InTaO4 (space group Cmmm, No. 65) | revTPSS | atomic volume: 12.6 Å³/atom; vs measured: InTaO4 (P2/c): volume = 11.98 Å³/atom (diffraction)
GaAlAsSb (space group Pmm2) | DFT (PBEsol) (remark: doubtful: the gap is so narrow that the bands may be crossed or inverted) | calculated E_g^dir: 0.274 eV
HfTaC2 (space group Pmmn) | PET-OMAD-S (machine-learned potential) | bulk elastic modulus: 269 GPa
BaCa3Zn2 (space group P4mm, No. 99) | HSE06 hybrid DFT | density of states within about 0.4 eV of the Fermi energy: 0.734 states/eV per atom
SrPbN2 (space group I-42d, No. 122) | HSE06 hybrid DFT | atomic volume: 18.3 Å³/atom
LaIBr2 (space group Cmc21, No. 36), ε_[100] = +1%, uniaxial | HISS | calculated E_g^dir: 4.094 eV
Mg2Ge3O8 (space group C2/m, No. 12) | r2SCAN+D3(BJ)-ATM | electron effective mass m*: 0.34 m₀
AgNi2InSb (space group P3m1) | DFT (PBEsol) | resistivity–mean free path product in the basal plane: 11.74 10⁻¹⁶ Ω m² | product of resistivity and electron mean free path along the c direction: 24.43 10⁻¹⁶ Ω m² | VRH Poisson's ratio: 0.323 | polycrystalline longitudinal sound velocity: 4.516 km/s | transverse sound velocity v_t of the polycrystalline aggregate: 2.310 km/s | Debye temperature from elastic constants: 301.6 K
Ti2CoGa (space group F-43m, No. 216) | r2SCAN meta-GGA (remark: doubtful) | atomic volume: 14.1 Å³/atom
K2LiIrCl6 (space group I4/m, No. 87) | SG4 | atomic volume: 23.1 Å³/atom
InAl2 (space group I4/mmm, No. 139) | DFT (PBEsol) | bulk elastic modulus: 61 GPa
Ca3GeO5 (space group P-43m, No. 215) | MS1 | electron effective mass m*: 0.43 m₀
Ta5W (space group P-3m1, No. 164) | r2SCAN meta-GGA | unit cell dimension a: 4.635 Å | length of lattice vector c: 5.679 Å | density ρ: 17.11 g/cm^3 | average nearest-neighbour interatomic distance: 2.824 Å | distance from tantalum to the closest atom in its first coordination shell: 2.823 Å | first-shell Ta bond distance (max.): 3.305 Å
chalcopyrite CdSiP2, at p = 1 GPa | evGW0@r2SCAN | calculated band gap: 1.91 eV; vs measured: CdSiP2 (chalcopyrite, I-42d) at ambient pressure: band gap = 2.1 eV (300 K)
Mn2PdGe (space group P4/mmm) | PET-OMat-S (machine-learned potential) | G_VRH: 50.04 GPa | polycrystalline Young's modulus (Hill): 128.5 GPa | stiffness matrix element C11: 120.6 GPa | stiffness matrix element C12: 79.62 GPa | stiffness matrix element C13: 80.38 GPa | stiffness matrix element C33: 190.8 GPa
Ag4CaAs2 (space group R-3m, No. 166) | r2SCAN+D3(BJ) | heat of formation: -0.36 eV atom⁻¹
SrCu2Ga3 (space group P6/mmm) | DFT (PBEsol) | lowest zone-center optical phonon frequency (negative if imaginary): 86.91 cm^-1 | basal-plane resistivity due to electron-phonon scattering at 300 K: 12.75 micro-ohm cm | c-axis ρ_e-ph at 300 K: 9.701 micro-ohm cm | λ: 0.365 | electronic mean free path ℓ at 300 K: 11.69 nm
SrMoF6 (space group I4/m) | r2SCAN meta-GGA | magnetic moment per atom: 0.25 μ_B/atom
VCr2 (space group I4/mmm, No. 139) | RPA@r2SCAN | heat of formation: -0.06 eV atom⁻¹
Cs2MoBr6 (space group Fm-3m) | r2SCAN meta-GGA | atomic volume: 35.1 Å³/atom
Cs2Al2SeS3 (space group Pm, No. 6) | vdW-DF-cx | electron effective mass m*: 0.36 m₀
W3MoC4 (space group Amm2, No. 38) | HSE12s+SOC | atomic volume: 10.2 Å³/atom
Bi2As2STe5 (space group R3m, No. 160) | DFT-LDA | hole eff. mass (directional harmonic avg.): 0.331 m₀
YAgAs (space group P63/mmc, No. 194) | HSE06 hybrid DFT (remark: doubtful: it includes the strain energy of another functional's geometry) | heat of formation: -0.78 eV atom⁻¹
Mo2RuRh3Si2 (space group I4mm) | r2SCAN meta-GGA | atomic volume: 13.5 Å³/atom
Ca2LaRuO6 (space group P-1, No. 2), constrained to the Ba2LaRuO6 lattice | SevenNet-l3i5+D3(BJ) (machine-learned potential) (remark: doubtful: the cells may differ in a second way, such as a distortion that only some of them made, so their differences needn't come from the stated change) | lowest zone-center optical phonon frequency (negative if imaginary): 91.68 cm^-1
KCl2F (space group P4/mmm, No. 123), constrained to the RbCl2F lattice | r2SCAN meta-GGA | lowest zone-center optical phonon frequency (negative if imaginary): 61.20 cm^-1 | relative permittivity ε_r (electronic contribution, averaged over directions): 2.801 | directionally averaged long-wavelength refractive index: 1.673 | Δn (n_e − n_o): 0.742
Bi2S3 (space group R-3m, No. 166) | r2SCAN+D3(BJ) | lowest zone-center optical phonon frequency (negative if imaginary): 41.21 cm^-1
BaSr2Zn3O6 (space group C2, No. 5) | r2SCAN meta-GGA | atomic volume: 15.7 Å³/atom
LaPtSi (space group I41md), -0.5% biaxial strain in the (001) plane | vdW-DF-cx | density of states within about 0.2 eV of the Fermi energy: 0.637 states/eV per atom | E_strain: 0.546 meV per atom | half-trace of the in-plane stress tensor (compression negative): -0.776 GPa
PbSiGe2 (space group Pmm2), on the lattice of SnSiGe2 | DFT (PBEsol) | density of states within about 0.2 eV of the Fermi energy: 0.067 states/eV per atom
Cs2SnCl4I2 (space group I4/mmm, No. 139) | r2SCAN meta-GGA | calculated band gap: 1.70 eV